Calculated properties

## ScBa2Cu3O7 (scandium barium copper oxide) (Pmmm), under an applied pressure of 8 GPa
GGA-PBEsol results
DOS near EF (about ±0.4 eV): 0.261 states/eV per atom

## WMoSe4 (tungsten molybdenum selenide) (Pmmn)
PET-OMAD-S+D3(BJ) (machine-learned potential) results
cell volume per atom: 18.8 Å³/atom

## CsLiZnF4 (cesium lithium zinc fluoride) (P4/mmm), under an applied pressure of 8 GPa
r2SCAN meta-GGA results
theoretical minimum direct energy gap: 6.110 eV

## GaBP2 (I212121)
HSE06@PBE results
theoretical band gap: 1.60 eV

## Al2PSb (P3m1), cell parameters taken from Al2AsSb
DFT-LDA results
theoretical band gap: 0.20 eV

## cubic lanthanum oxyfluoride (F-43m)
GGA-PBEsol results
remark: without LO-TO splitting
highest Γ-point phonon frequency: 359 cm^-1

## Mg2Cd4ZnS7 (magnesium cadmium zinc sulfide) (R-3m), under biaxial strain of +2% in the (0001) plane
PET-OMAD-S (machine-learned potential) results
E_strained − E_unstrained: 6.311 meV/atom
average in-plane stress (tensile positive): 2.663 GPa

## delafossite YCuO2 (R-3m)
GLLB-SC results
theoretical band gap: 4.82 eV
experiment: YCuO2 (phase not stated): optical gap 3.5 eV

## Ti2Mo2C3 (titanium molybdenum carbide) (R3m), +2% biaxial strain in (0001), no Poisson relaxation
GGA-PBE results
theoretical band gap: 0.00 eV

## VLaO2S (P4/mmm)
WC results
remark: not the ground state
magnetic moment per atom: 0.30 Bohr magnetons per atom

## AgCuSe (Cmcm), at 15 GPa
PET-OMat-S+D3(BJ) (machine-learned potential) results
cell volume per atom: 14.5 Å³/atom
experiment: AgCuSe (Pmmn) at ambient pressure: volume 17.57 Å³/atom (diffraction)

## Sc6GaC2Bi (P4/mmm), uniaxially strained by +1% along [001]
GGA-PBEsol results
cell volume per atom: 18.0 Å³/atom

## sodium orthoantimonate (I-43m)
revTPSS results
mh* (harmonic average over directions): 2.203 mₑ

## WSe2, sheet, +2.4% biaxial strain in its plane
PET-OMAD-S+D3(BJ) (machine-learned potential) results
E_strained − E_unstrained: 14.81 meV/atom
mean normal membrane stress (tension positive): 2.997 N/m

## Mo2W2S7Se (Pm), under biaxial strain of -1.5% in the (001) plane
r2SCAN0 results
theoretical minimum direct energy gap: 2.701 eV

## MgTe2 (P63/mmc)
WC results
DOS near EF (about ±0.2 eV): 0.184 states/eV per atom

## ZrTi2NbO8 (zirconium titanium niobium oxide) (P-1)
GGA-PBE results
remark: doubtful
DOS near EF (about ±0.4 eV): 0.342 states/eV per atom
spin polarization near EF: 38.32 %

## α-magnesium hydride (P42/mnm)
r2SCAN meta-GGA results
theoretical band gap: 4.38 eV

## B2 FeCo (Pm-3m), uniaxially strained by +1.6% along [001]
GGA-PBE results
DOS near EF (about ±0.2 eV): 0.680 states/eV per atom
avg. Fermi velocity vF: 3.986 10⁵ m/s
spin polarization near EF: -53.88 %
maximum local spin moment: 2.804 μB
E_strained − E_unstrained: 1.626 meV/atom
uniaxial stress (+ tensile, − compressive): 2.782 GPa
experiment: unstrained FeCo (Pm-3m): ordered moment 2.9 μB (for Fe)

## L10 ZnPt (P4/mmm)
r2SCAN meta-GGA results
DOS near EF (about ±0.2 eV): 0.216 states/eV per atom

## TaVO5 (tantalum vanadium oxide) (P21/m), under biaxial strain of -1.2% in the (001) plane
GGA-PBEsol results
cell volume per atom: 12.7 Å³/atom
experiment: unstrained TaVO5 (Pnma): volume 16.19 Å³/atom (diffraction)

## InGaTe2 (indium gallium telluride) (I4/mcm)
CHGNet 0.3.0 (machine-learned potential) results
cell volume per atom: 31.8 Å³/atom

## Li2NiHfS4 (lithium nickel hafnium sulfide) (P2/m), cell parameters taken from Li2NiTiS4
GGA-PBE results
theoretical band gap: 0.00 eV

## Al4AsSb3 (R3m)
PET-OMat-S (machine-learned potential) results
cell volume per atom: 28.5 Å³/atom

## Ca4PBiO (I4mm)
GGA-PBE results
softest optical mode frequency at q = 0 (negative if unstable): 76.95 cm^-1

## In4ClI3 (P3m1)
PBE+D3(BJ) results
remark: doubtful: the gap is so narrow that the bands may be inverted
electron band mass: 0.55 mₑ

## w-BN (P63mc)
GFN1-xTB (tight binding) results
mh* (harmonic average over directions): 0.974 mₑ

## diamond-cubic germanium
WC results
VRH shear modulus G: 46.12 GPa
VRH Young's modulus: 112.9 GPa
elastic modulus C11: 114.0 GPa
elastic modulus C12: 45.15 GPa
elastic modulus C44: 56.06 GPa
Poisson's ratio (Hill): 0.224
experiment: shear modulus 53.82 GPa (cubic, 298 K), Young's modulus 128 GPa, C11 129 GPa (cubic, single crystal, 298 K), C12 48 GPa (cubic, single crystal, 298 K), C44 67 GPa (single crystal, 293 K, ultrasonic), Poisson's ratio 0.207 (isotropic average of measured elastic constants)

## Al2Ga2GeO8 (C2/m)
PET-MAD-S 1.6 (machine-learned potential) results
cell volume per atom: 10.3 Å³/atom

## CaBAs (C2/m), -3.6% biaxial strain in (001), no Poisson relaxation
AM05 results
DOS near EF (about ±0.2 eV): 0.715 states/eV per atom

## Fe5Co4Pd intermetallic (P4/mmm)
GGA-PBEsol results
magnetic moment per atom: 2.13 Bohr magnetons per atom

## ScHf5 intermetallic (P-62m)
r2SCAN meta-GGA results
lattice parameter a: 5.562 Å
lattice parameter c: 5.029 Å
mass density: 11.55 g/cc
average nearest-neighbour interatomic distance: 3.119 Å